[DFT-PBE] FeCoF₄ (space group Cmmm), -1.6% uniaxial strain along [010]: lowest ω_opt(Γ) (< 0 if imaginary) = 78.41 cm^-1
[MACE-MPA-0 (machine-learned potential)] ZrTiFe₂H₂ (space group Amm2): formation enthalpy = -0.25 eV atom⁻¹
[GW (G0W0@PBE)] ScInGa₂O₆ (space group P3m1): calculated bandgap = 3.35 eV
[GFN1-xTB (tight binding)] PbSi₃C₄ (space group P3m1), +1.5% uniaxial strain along [11-20], other dimensions held: lowest ω_opt(Γ) (< 0 if imaginary) = 91.55 cm^-1
[PET-OMat-S (machine-learned potential)] zincblende ZnS, -1% biaxial strain in the (111) plane: energy difference ΔE with respect to the unstrained lattice = 1.849 meV atom⁻¹, average in-plane stress (tensile positive) = -1.508 GPa
[PBE+U] CoSb2O6 (space group P42/mnm): highest spin magnetic moment among all atomic sites = 2.654 μ_B; vs experiment: ordered moment 3.3 μB (for Co, give or take 0.2, extrapolated to 0 K, by neutron diffraction)
[DFT (LDA)] Hf₂SnSe₄Te₂ (space group P3m1): electronic density of states near the Fermi level (within about 0.2 eV) = 0.137 states/eV per atom
[revTPSS] CoNiSi₄ (space group R3̄m), +1.5% uniaxial strain along [0001], other dimensions held: calculated bandgap = 0.00 eV
[DFT (LDA)] SiGe (space group Cm), +2.4% uniaxial strain along [010]: hole effective mass (harmonic mean over directions) = 0.132 m₀
[r2SCAN+rVV10] TlI, isolated sheet, +1.5% biaxial strain in its plane (remark: without LO-TO splitting): highest phonon wavenumber at q = 0 (without LO–TO splitting) = 92 cm^-1
[DFT-PBE] BaGd (space group Pm3̄m), +2% biaxial strain in the (001) plane: mean magnitude of the group velocity on the Fermi surface = 1.972 10⁵ m/s, highest spin magnetic moment among all atomic sites = 7.133 μ_B
[DFT (LDA)] δ-MoN (space group P6₃mc), +1.5% biaxial strain in the (0001) plane: electronic density of states near the Fermi level (within about 0.4 eV) = 0.391 states/eV per atom
[r2SCAN+rVV10] Sc₂Ge₂Te₅ (space group P3̄m1): calculated min. direct gap = 0.746 eV
[DFT (LDA)] Ge, isolated sheet (remark: doubtful): workfunction = 4.85 eV
[PET-OMat-S (machine-learned potential)] zincblende SnGe: G_Hill = 27.14 GPa, isotropic Young's modulus in the Voigt–Reuss–Hill (VRH) scheme = 67.30 GPa, elastic stiffness coefficient c11 = 67.57 GPa, elastic stiffness coefficient c12 = 30.91 GPa, elastic stiffness coefficient c44 = 35.31 GPa
[DFT (LDA)] Ag₃Sn (space group Pm3̄m), on the lattice of Pt3Sn: electronic density of states near the Fermi level (within about 0.2 eV) = 0.272 states/eV per atom, mean magnitude of the group velocity on the Fermi surface = 12.07 10⁵ m/s